DFT results

| Compound | Symmetry | Theory | Remark | Result | measured |
|---|---|---|---|---|---|
| Mn2SnS4 | Pnma | Boltzmann equation in r2SCAN | without scattering by spins | ratio of largest to smallest principal lattice thermal conductivity at room temperature from the phonon Boltzmann equation at the r²SCAN level 1.66; lowest principal lattice thermal conductivity at room temperature from the phonon Boltzmann equation with r2SCAN force constants 0.88 W/(m·K); average lattice thermal conductivity at room temperature from the Boltzmann transport equation with r2SCAN 1.25 W/(m·K); average lattice thermal conductivity at room temperature for a grain size of 50 nm (r2SCAN) 0.9 W/(m·K) | - |
| Sc3AlO6 | R-3 | Boltzmann equation in r2SCAN | - | ratio of largest to smallest principal lattice thermal conductivity at room temperature from the phonon Boltzmann equation at the r²SCAN level 1.13; lowest principal lattice thermal conductivity at room temperature from the phonon Boltzmann equation with r2SCAN force constants 16.11 W/(m·K); mode-averaged phonon linewidth normalized by frequency at room temperature with the r2SCAN meta-GGA 1.1 %; average lattice thermal conductivity at room temperature from the Boltzmann transport equation with r2SCAN 17.51 W/(m·K) | - |
| Ag2GaTe3 | Cc | Boltzmann equation in r2SCAN+rVV10 | without scattering by electrons; metallic, and in good metals electrons carry most of the heat; the lattice part leaves out scattering by electrons, so may be too high | ratio of largest to smallest principal lattice thermal conductivity at room temperature from the phonon Boltzmann equation at the r²SCAN level 1.14; lowest principal lattice thermal conductivity at room temperature from the phonon Boltzmann equation with r2SCAN force constants 1.48 W/(m·K); average lattice thermal conductivity at room temperature (r2SCAN+rVV10) 1.57 W/(m·K) | - |
| YbMg2Bi2 | P-3m1 | Boltzmann equation in r2SCAN+rVV10 | without scattering by electrons | ratio of largest to smallest principal lattice thermal conductivity at room temperature from the phonon Boltzmann equation at the r²SCAN level 1.35; lowest principal lattice thermal conductivity at room temperature from the phonon Boltzmann equation with r2SCAN force constants 3.86 W/(m·K); average lattice thermal conductivity at room temperature from the Boltzmann transport equation with r2SCAN 4.32 W/(m·K) | thermal conductivity 2.62 W/(m K) (polycrystal, 295 K, less the electrons' part, measured total less Wiedemann-Franz electronic part) |
| Pb7GeO16 | Immm | Boltzmann equation in r2SCAN | without scattering by electrons | ratio of largest to smallest principal lattice thermal conductivity at room temperature from the phonon Boltzmann equation at the r²SCAN level 1.17; lowest principal lattice thermal conductivity at room temperature from the phonon Boltzmann equation with r2SCAN force constants 5.05 W/(m·K); average lattice thermal conductivity at room temperature from the Boltzmann transport equation with r2SCAN 5.58 W/(m·K) | - |
| Fe2SnS4 | Pnma | Boltzmann equation in r2SCAN | without scattering by spins | ratio of largest to smallest principal lattice thermal conductivity at room temperature from the phonon Boltzmann equation at the r²SCAN level 1.52; lowest principal lattice thermal conductivity at room temperature from the phonon Boltzmann equation with r2SCAN force constants 0.78 W/(m·K); average lattice thermal conductivity at room temperature from the Boltzmann transport equation with r2SCAN 1.01 W/(m·K); average lattice thermal conductivity at room temperature for a grain size of 50 nm (r2SCAN) 0.8 W/(m·K) | - |
| Ba3Ta2O7 | I4/mmm | Boltzmann equation in r2SCAN | without scattering by electrons; metallic, and in good metals electrons carry most of the heat; the lattice part leaves out scattering by electrons, so may be too high | ratio of largest to smallest principal lattice thermal conductivity at room temperature from the phonon Boltzmann equation at the r²SCAN level 2.45; lowest principal lattice thermal conductivity at room temperature from the phonon Boltzmann equation with r2SCAN force constants 3.82 W/(m·K); lattice thermal conductivity (κxx + κyy + κzz)/3 at room temperature in r2SCAN 7.5 W/(m·K) | - |
| In2SnTe | I-42d | Boltzmann equation in r2SCAN | without scattering by electrons | ratio of largest to smallest principal lattice thermal conductivity at room temperature from the phonon Boltzmann equation at the r²SCAN level 1.07; lowest principal lattice thermal conductivity at room temperature from the phonon Boltzmann equation with r2SCAN force constants 3.99 W/(m·K); lattice thermal conductivity (κxx + κyy + κzz)/3 at room temperature in r2SCAN 4.18 W/(m·K) | - |
| ordered In0.125Ga0.875As | F-43m | Boltzmann equation in r2SCAN | - | ratio of largest to smallest principal lattice thermal conductivity at room temperature from the phonon Boltzmann equation at the r²SCAN level 1.00; lowest principal lattice thermal conductivity at room temperature from the phonon Boltzmann equation with r2SCAN force constants 24.94 W/(m·K); mean ratio of phonon line width to phonon frequency at room temperature (DFT-BTE, r2SCAN) 0.54 %; average lattice thermal conductivity at room temperature from the Boltzmann transport equation with r2SCAN 24.94 W/(m·K) | - |
| CuMnO2 | C2/m | Boltzmann equation in r2SCAN | without scattering by spins | ratio of largest to smallest principal lattice thermal conductivity at room temperature from the phonon Boltzmann equation at the r²SCAN level 3.17; lattice thermal conductivity along the least conductive direction at room temperature (r2SCAN) 9.50 W/(m·K); average lattice thermal conductivity at room temperature from the Boltzmann transport equation with r2SCAN 21.64 W/(m·K) | - |
| SrMgCoN2 | C2/m | Boltzmann equation in r2SCAN | without scattering by spins | ratio of largest to smallest principal lattice thermal conductivity at room temperature from the phonon Boltzmann equation at the r²SCAN level 1.51; lowest principal lattice thermal conductivity at room temperature from the phonon Boltzmann equation with r2SCAN force constants 6.62 W/(m·K); average lattice thermal conductivity at room temperature from the Boltzmann transport equation with r2SCAN 8.19 W/(m·K) | - |
| YCu2Te3 | C2/m | Boltzmann equation in r2SCAN | without scattering by electrons | ratio of largest to smallest principal lattice thermal conductivity at room temperature from the phonon Boltzmann equation at the r²SCAN level 2.60; lowest principal lattice thermal conductivity at room temperature from the phonon Boltzmann equation with r2SCAN force constants 0.77 W/(m·K); lattice thermal conductivity (κxx + κyy + κzz)/3 at room temperature in r2SCAN 1.36 W/(m·K) | - |
| Hg2Ge2AsP3 | C2 | Boltzmann equation in r2SCAN | without scattering by electrons | ratio of largest to smallest principal lattice thermal conductivity at room temperature from the phonon Boltzmann equation at the r²SCAN level 1.11; lowest principal lattice thermal conductivity at room temperature from the phonon Boltzmann equation with r2SCAN force constants 1.85 W/(m·K); lattice thermal conductivity (κxx + κyy + κzz)/3 at room temperature in r2SCAN 1.96 W/(m·K) | - |
| CaCoN | P42/mmc | Boltzmann equation in r2SCAN | without scattering by spins | ratio of largest to smallest principal lattice thermal conductivity at room temperature from the phonon Boltzmann equation at the r²SCAN level 3.90; lowest principal lattice thermal conductivity at room temperature from the phonon Boltzmann equation with r2SCAN force constants 7.48 W/(m·K); average lattice thermal conductivity at room temperature from the Boltzmann transport equation with r2SCAN 21.94 W/(m·K); average lattice thermal conductivity at room temperature for a grain size of 50 nm (r2SCAN) 13.3 W/(m·K) | - |
| Mg2VO3 | P-3m1 | Boltzmann equation in r2SCAN | without scattering by spins | ratio of largest to smallest principal lattice thermal conductivity at room temperature from the phonon Boltzmann equation at the r²SCAN level 1.44; lattice thermal conductivity along the least conductive direction at room temperature (r2SCAN) 22.33 W/(m·K); average lattice thermal conductivity at room temperature from the Boltzmann transport equation with r2SCAN 28.94 W/(m·K) | - |
| ZrMoN2 | Pnma | Boltzmann equation in r2SCAN+rVV10 | without scattering by electrons; metallic, and in good metals electrons carry most of the heat; the lattice part leaves out scattering by electrons, so may be too high | ratio of largest to smallest principal lattice thermal conductivity at room temperature from the phonon Boltzmann equation at the r²SCAN level 1.53; lowest principal lattice thermal conductivity at room temperature from the phonon Boltzmann equation with r2SCAN force constants 13.84 W/(m·K); average lattice thermal conductivity at room temperature from the Boltzmann transport equation with r2SCAN 16.33 W/(m·K); average κ_lat (r2SCAN+vdW, 300 K, grain size 20 nm) 6.22 W/(m·K) | - |
| ordered SiTe0.875Se0.125 | R3m | Boltzmann equation in r2SCAN+rVV10 | without scattering by electrons | ratio of largest to smallest principal lattice thermal conductivity at room temperature from the phonon Boltzmann equation at the r²SCAN level 1.37; lowest principal lattice thermal conductivity at room temperature from the phonon Boltzmann equation with r2SCAN force constants 3.29 W/(m·K); average lattice thermal conductivity at room temperature (r2SCAN+rVV10) 4.1 W/(m·K) | - |
| diamond-cubic Ge | - | Boltzmann equation in r2SCAN | - | ratio of largest to smallest principal lattice thermal conductivity at room temperature from the phonon Boltzmann equation at the r²SCAN level 1.00; lowest principal lattice thermal conductivity at room temperature from the phonon Boltzmann equation with r2SCAN force constants 62.39 W/(m·K); mode-averaged phonon linewidth normalized by frequency at room temperature with the r2SCAN meta-GGA 0.4 %; average lattice thermal conductivity at room temperature from the Boltzmann transport equation with r2SCAN 62.39 W/(m·K) | thermal conductivity 59 W/(m K) (300 K) |
| YSiH | Cmcm | Boltzmann equation in r2SCAN | without scattering by electrons; metallic, and in good metals electrons carry most of the heat; the lattice part leaves out scattering by electrons, so may be too high | ratio of largest to smallest principal lattice thermal conductivity at room temperature from the phonon Boltzmann equation at the r²SCAN level 1.98; lattice thermal conductivity along the least conductive direction at room temperature (r2SCAN) 10.85 W/(m·K); average lattice thermal conductivity at room temperature from the Boltzmann transport equation with r2SCAN 16.24 W/(m·K) | - |
| In2SnSe | I-42d | Boltzmann equation in r2SCAN+rVV10 | without scattering by electrons | ratio of largest to smallest principal lattice thermal conductivity at room temperature from the phonon Boltzmann equation at the r²SCAN level 1.10; lowest principal lattice thermal conductivity at room temperature from the phonon Boltzmann equation with r2SCAN force constants 3.69 W/(m·K); average lattice thermal conductivity at room temperature (r2SCAN+rVV10) 3.9 W/(m·K) | - |
| ordered GaSb0.5P0.5 | R3m | Boltzmann equation in r2SCAN | without scattering by electrons | ratio of largest to smallest principal lattice thermal conductivity at room temperature from the phonon Boltzmann equation at the r²SCAN level 1.17; lowest principal lattice thermal conductivity at room temperature from the phonon Boltzmann equation with r2SCAN force constants 22.61 W/(m·K); average lattice thermal conductivity at room temperature from the Boltzmann transport equation with r2SCAN 25.11 W/(m·K) | - |
| Nd3AuO | Cmcm | Boltzmann equation in r2SCAN | without scattering by electrons; metallic, and in good metals electrons carry most of the heat; the lattice part leaves out scattering by electrons, so may be too high | ratio of largest to smallest principal lattice thermal conductivity at room temperature from the phonon Boltzmann equation at the r²SCAN level 1.95; lowest principal lattice thermal conductivity at room temperature from the phonon Boltzmann equation with r2SCAN force constants 1.25 W/(m·K); lattice thermal conductivity (κxx + κyy + κzz)/3 at room temperature in r2SCAN 1.7 W/(m·K) | - |
| Ba2MnTe3 | Pnma | Boltzmann equation in r2SCAN | without scattering by spins | ratio of largest to smallest principal lattice thermal conductivity at room temperature from the phonon Boltzmann equation at the r²SCAN level 1.84; lowest principal lattice thermal conductivity at room temperature from the phonon Boltzmann equation with r2SCAN force constants 0.88 W/(m·K); average lattice thermal conductivity at room temperature from the Boltzmann transport equation with r2SCAN 1.15 W/(m·K); average lattice thermal conductivity at room temperature for a grain size of 50 nm (r2SCAN) 0.8 W/(m·K) | - |
| Cu2HgIn2S5 | Cm | Boltzmann equation in r2SCAN | without scattering by electrons | ratio of largest to smallest principal lattice thermal conductivity at room temperature from the phonon Boltzmann equation at the r²SCAN level 1.94; lowest principal lattice thermal conductivity at room temperature from the phonon Boltzmann equation with r2SCAN force constants 1.15 W/(m·K); lattice thermal conductivity (κxx + κyy + κzz)/3 at room temperature in r2SCAN 1.55 W/(m·K) | - |
| zinc-blende GaP | F-43m | Boltzmann equation in r2SCAN | - | ratio of largest to smallest principal lattice thermal conductivity at room temperature from the phonon Boltzmann equation at the r²SCAN level 1.00; lowest principal lattice thermal conductivity at room temperature from the phonon Boltzmann equation with r2SCAN force constants 102.06 W/(m·K); mode-averaged phonon linewidth normalized by frequency at room temperature with the r2SCAN meta-GGA 0.6 %; average lattice thermal conductivity at room temperature from the Boltzmann transport equation with r2SCAN 102.06 W/(m·K) | thermal conductivity 100 W/(m K) (300 K) |
| Cu2SiTe3 | Cc | Boltzmann equation in r2SCAN | - | ratio of largest to smallest principal lattice thermal conductivity at room temperature from the phonon Boltzmann equation at the r²SCAN level 1.06; lowest principal lattice thermal conductivity at room temperature from the phonon Boltzmann equation with r2SCAN force constants 6.12 W/(m·K); mean ratio of phonon line width to phonon frequency at room temperature (DFT-BTE, r2SCAN) 1.30 %; average lattice thermal conductivity at room temperature from the Boltzmann transport equation with r2SCAN 6.25 W/(m·K) | - |
| MgHg2Te3 | Cc | Boltzmann equation in r2SCAN | - | ratio of largest to smallest principal lattice thermal conductivity at room temperature from the phonon Boltzmann equation at the r²SCAN level 1.35; lowest principal lattice thermal conductivity at room temperature from the phonon Boltzmann equation with r2SCAN force constants 0.46 W/(m·K); mode-averaged phonon linewidth normalized by frequency at room temperature with the r2SCAN meta-GGA 6.9 %; average lattice thermal conductivity at room temperature from the Boltzmann transport equation with r2SCAN 0.55 W/(m·K) | - |
| Sc2InO | Cmcm | Boltzmann equation in r2SCAN | without scattering by electrons; metallic, and in good metals electrons carry most of the heat; the lattice part leaves out scattering by electrons, so may be too high | ratio of largest to smallest principal lattice thermal conductivity at room temperature from the phonon Boltzmann equation at the r²SCAN level 2.91; lowest principal lattice thermal conductivity at room temperature from the phonon Boltzmann equation with r2SCAN force constants 4.74 W/(m·K); lattice thermal conductivity (κxx + κyy + κzz)/3 at room temperature in r2SCAN 10.4 W/(m·K) | - |
| Lu2Ru2O7 | Fd-3m | Boltzmann equation in r2SCAN | without scattering by spins | ratio of largest to smallest principal lattice thermal conductivity at room temperature from the phonon Boltzmann equation at the r²SCAN level 1.00; lowest principal lattice thermal conductivity at room temperature from the phonon Boltzmann equation with r2SCAN force constants 3.35 W/(m·K); lattice thermal conductivity (κxx + κyy + κzz)/3 at room temperature in r2SCAN 3.35 W/(m·K) | - |
| Ba6Ga2O | P21/c | Boltzmann equation in r2SCAN | without scattering by electrons or spins; metallic, and in good metals electrons carry most of the heat; the lattice part leaves out scattering by electrons, so may be too high | ratio of largest to smallest principal lattice thermal conductivity at room temperature from the phonon Boltzmann equation at the r²SCAN level 1.24; lowest principal lattice thermal conductivity at room temperature from the phonon Boltzmann equation with r2SCAN force constants 0.62 W/(m·K); lattice thermal conductivity (κxx + κyy + κzz)/3 at room temperature in r2SCAN 0.695 W/(m·K) | - |
| diamond cubic Si | - | Boltzmann equation in r2SCAN | - | ratio of largest to smallest principal lattice thermal conductivity at room temperature from the phonon Boltzmann equation at the r²SCAN level 1.00; lowest principal lattice thermal conductivity at room temperature from the phonon Boltzmann equation with r2SCAN force constants 159.73 W/(m·K); mode-averaged phonon linewidth normalized by frequency at room temperature with the r2SCAN meta-GGA 0.3 %; average lattice thermal conductivity at room temperature from the Boltzmann transport equation with r2SCAN 159.73 W/(m·K) | thermal conductivity 1.48 W/(cm K) (diamond, 300 K) |
| Ba2Zn2Sb2O | P63/mmc | Boltzmann equation in r2SCAN+rVV10 | - | ratio of largest to smallest principal lattice thermal conductivity at room temperature from the phonon Boltzmann equation at the r²SCAN level 1.30; lowest principal lattice thermal conductivity at room temperature from the phonon Boltzmann equation with r2SCAN force constants 2.79 W/(m·K); mean fractional phonon linewidth ⟨Γ/ω⟩ at room temperature from vdW-corrected r²SCAN 1.6 %; average lattice thermal conductivity at room temperature from the Boltzmann transport equation with r2SCAN 3.35 W/(m·K) | - |